First-principles data

crystal	space group	system	lab value	method	result
TlAsS2	P21/c	-	-	r²SCANh	unit-cell parameter a 6.221 Å; cell parameter along the b axis 11.459 Å; c lattice constant 12.623 Å; angle between the a and c axes 104.76 degrees
olivine Mg2SiO4	-	-	-	r2SCAN meta-GGA	C33 334 GPa; C44 84.1 GPa; C66 69.7 GPa
hetaerolite (ZnMn2O4)	-	-	formation enthalpy -1337 kJ/mol (hetaerolite, 298.15 K)	DFT (PBE)	enthalpy of formation -1.61 eV per atom
pseudo-hollandite TlCr5Se8	-	-	volume 20.76 Å³/atom (diffraction)	r²SCAN+rVV10	mean atomic volume 21.3 A^3/atom
HgCl	I4/mmm	-	volume 27.35 Å³/atom (diffraction)	HSE06+D3	mean atomic volume 27.1 A^3/atom
cubic BaTiO3	Pm-3m	-	C44 108 GPa (cubic, single crystal, paraelectric phase)	PBE0	C33 322 GPa; C44 139 GPa; C66 139 GPa
CdI2-type NiTe2	-	-	-	LAK	magnetic moment per atom 0.00 μ_B/atom
β-brass (CuZn)	Pm-3m	-	a = 2.94 Å (β-brass, CsCl type, 298 K)	RPBE	unit-cell parameter a 3.001 Å
Pb2MnO4	P-421c	at the r2SCAN+U geometry	-	r²SCAN0	theoretical energy band gap 3.39 eV
ZrSnS3	Pnma	-	a = 9.188, b = 3.717, c = 13.839 Å (295 K, diffraction, on the paper's own axes)	r²SCAN0	unit-cell parameter a 9.426 Å; cell parameter along the b axis 3.730 Å; c lattice constant 14.259 Å
rhombohedral Bi2Te3	-	-	longitudinal speed of sound 2600 m/s (bulk reference value), transverse speed of sound 1.55 km/s (polycrystal, 300 K, resonant ultrasound), Debye temperature 155.5 K	vdW-DF-cx	longitudinal sound speed cl 2.75 km s⁻¹; transverse sound velocity 1.61 km s⁻¹; Debye temperature 157 K
TlGaTe2	I4/mcm	-	volume 30.48 Å³/atom (diffraction)	RPBE	mean atomic volume 35.1 A^3/atom
olivine-type LiNiPO4	-	-	volume 9.81 Å³/atom (diffraction)	BEEF-vdW	mean atomic volume 10.2 A^3/atom
chalcopyrite CuGaSe2	-	-	formation enthalpy -0.8203 eV/atom	rVV10	enthalpy of formation -0.44 eV per atom
CsCl-type HfRu	-	-	formation enthalpy -184 kJ/mol (by calorimetry)	DFT (PBEsol)	enthalpy of formation -0.76 eV per atom
neighborite (NaMgF3)	-	-	formation enthalpy -1702 kJ/mol (powder, 298 K, precipitation calorimetry)	RPBE	enthalpy of formation -3.12 eV per atom
AuCl3	P21/c	-	volume 26.81 Å³/atom (diffraction)	HSEsol	mean atomic volume 28.6 A^3/atom
ZnSe	-	-	C44 39.84 GPa (cubic, single crystal, 300 K, ultrasonic)	MS2	C33 90.7 GPa; C44 40.3 GPa; C66 40.3 GPa
Ca2CuO3	Immm	-	Debye temperature 521 K (single crystal, calorimetric, heat capacity)	BEEF-vdW	longitudinal sound speed cl 6.65 km s⁻¹; transverse sound velocity 3.75 km s⁻¹; Debye temperature 514 K
BaMn2P2	I4/mmm	-	ordered moment 4.2 μB (ThCr2Si2-type tetragonal, powder, for Mn, neutron diffraction)	r²SCAN+rVV10	site-resolved spin magnetic moment of Mn 3.67 Bohr magnetons
tarapacaite (K2CrO4)	-	-	a = 7.663, b = 5.922, c = 10.388 Å (diffraction, on the paper's own axes)	vdW-DF-cx	unit-cell parameter a 7.657 Å; cell parameter along the b axis 5.875 Å; c lattice constant 10.377 Å
Heusler Ru2MnGe	-	-	-	DFT-LDA	enthalpy of formation -0.17 eV per atom
Bi2MnTe4	R-3m	-	-	PBE0	incompressibility 17 GPa
Nb3Se5Cl7	P21/m	cell and ions relaxed in r2SCAN+rVV10	band gap 1.49 eV (monoclinic, 300 K)	G₀W₀@PBE	theoretical energy band gap 2.02 eV